First-principles data

Within r2SCAN+D3(BJ), BaSc2HfO6 (space group Pmc21) is found to have a heat of formation of -3.6 eV per atom. Within hybrid DFT (HSE06), AuClRb2 (space group R-3m) is found to have a heat of formation of -1.1 eV per atom. Ca2P3Pd2Pt2 (space group I-4m2) was studied in PET-MAD-S 1.6 (machine-learned potential), where its heat of formation equals -1.1 eV per atom. Within r2SCAN+rVV10, AgAuPdSn (space group F-43m) is found to have a heat of formation of -0.2 eV per atom. Within PET-OMat-S (machine-learned potential), AsBa3BiS8 (space group P3m1) is found to have a heat of formation of -0.9 eV per atom. P2RhRuSr (space group I-4m2) was studied in hybrid DFT (HSE06) (remark: doubtful: it includes the strain energy of another functional's geometry), where its heat of formation equals -1.1 eV per atom. Within hybrid DFT (HSE06), Ba2Ni3PdP8 (space group P-4m2) is found to have a heat of formation of -0.7 eV per atom. W5RuPt4 (space group P4/mmm) was studied in DFT (r2SCAN), where its heat of formation equals -0.1 eV per atom. BaIrO3 (barium iridate) (space group C2/c) was studied in DFT (r2SCAN), where its heat of formation equals -1.8 eV per atom. Fe3CoPtNi3 (space group Fmmm) was studied in optB88-vdW (remark: doubtful: it includes the strain energy of another functional's geometry), where its heat of formation equals -0.1 eV per atom. CoV2S4 (space group C2/m) was studied in PET-OMat-S (machine-learned potential), where its heat of formation equals -0.8 eV per atom. Within mBEEF, In5SbTe9 (space group P31m) (remark: doubtful: it includes the strain energy of another functional's geometry) is found to have a heat of formation of -0.3 eV per atom. Mg4S4SeTeZn2 (space group Cm) was studied in DFT (PBEsol), where its heat of formation equals -1.1 eV per atom. CoFe4Ni11 (space group P4/mmm) was studied in r2SCAN-L (remark: doubtful: it includes the strain energy of another functional's geometry), where its heat of formation equals -0.1 eV per atom. AgFeSc2 (space group P4/mmm) was studied in hybrid DFT (HSE06) (remark: doubtful: it includes the strain energy of another functional's geometry), where its heat of formation equals 0.0 eV per atom. Within SevenNet-0 (machine-learned potential), Co3Fe (space group R-3m) is found to have a heat of formation of 0.1 eV per atom. Within DFT (PBEsol), CdSSn5Te5 (space group Cm) is found to have a heat of formation of -0.3 eV per atom. Experiment gives Bi2Se3 (R-3m) a formation enthalpy of -139.6 kJ/mol (powder, 298 K, EMF of concentration cells). Bi2Se3 (bismuth selenide) (space group R-3c) was studied in DFT-LDA (remark: doubtful: it includes the strain energy of another functional's geometry), where its heat of formation equals -0.3 eV per atom. Co2HfSiGe (space group Cmcm) was studied in hybrid DFT (HSE06), where its heat of formation equals -0.4 eV per atom. Within DFT (r2SCAN), AsCu8 (space group I4/mmm) is found to have a heat of formation of 0.0 eV per atom. Ba2BiI (space group R-3m) was studied in DFT (PBEsol), where its heat of formation equals -1.4 eV per atom. Within DFT (PBEsol), BiCa2NZn (space group P21/m) is found to have a heat of formation of -0.7 eV per atom. As measured, YTaO4 (C2/c) has a formation enthalpy of -2067 kJ/mol (powder, 298 K, oxide melt solution calorimetry). Within DFT (r2SCAN), M-yttrium tantalate (space group C2/c) is found to have a heat of formation of -3.6 eV per atom. Within MACE-MPA-0 (machine-learned potential), IORb3 (space group P63/mmc) is found to have a heat of formation of -1.3 eV per atom.